First-principles data

NbW2MoSe8 (Imm2), P substituting for Se (site 1 of 4), 6.25% P | PBE+D3(BJ) | lattice parameter along the a axis 3.314 angstrom | lattice constant b 24.95 angstrom | lattice parameter c 5.745 angstrom | doped-site bond distance d_avg, averaged over the 3 nearest neighbours 2.420 angstrom | atomic volume change ΔΩ/Ω_0 -1.268 %
ordered Hf₀.₅Ti₀.₅Cl₄ (P2), vanadium-for-titanium substitution, 1/4 substitution | PBE+D3(BJ) | substitutional energy 2.36 eV
alpha-SnO, two-dimensional crystal, number of layers: 3 | PBE+D3(BJ) | computed E_g 0.50 eV [observed: SnO (P4/nmm): optical gap = 4.2 eV (nanostructure, 1 layer, electron energy-loss onset)]
face-centered cubic Ru | PBE | electronic DOS in a window of about ±0.4 eV centered on the Fermi energy 1.083 states/eV per atom
Fe4Co (C2/c), (001) surface, 8.8 Å film | r²SCAN (remark: doubtful) | E_vac − E_F 4.54 eV
NaBiF4 (R-3m) | SevenNet-0 (machine-learned potential) | bulk elastic modulus 46 GPa
B2 CoTi (110) surface (Pm-3m), film 4.2 angstroms in thickness | r²SCAN (remark: doubtful) | electronic DOS in a window of about ±0.2 eV centered on the Fermi energy 0.722 states/eV per atom | maximum site-projected spin moment 1.000 μB
Bi2O2S (I4/mmm), (101) surface, 11.1 Å film | HSE06@PBE | computed E_g 2.52 eV
ZrGa₃ (100) surface (I4/mmm), film 5.9 angstroms in thickness | PBE | γ_surf 1.45 J m-2
HfTiGeSi₃ (C2) | MACE-MPA-0 (machine-learned potential) | bulk elastic modulus 145 GPa
W₃Ti₅Si₆Ge₂ (Pmm2) | LDA | electronic DOS in a window of about ±0.4 eV centered on the Fermi energy 0.524 states/eV per atom
PtSn4 (Ccce), (001) surface, 12.8 Å film | PBEsol | E_vac − E_F 4.32 eV [observed: PtSn4 (orthorhombic PtSn4, Ccce): work function = 4.7 eV (film, (010) face, photoemission secondary electron cut-off)]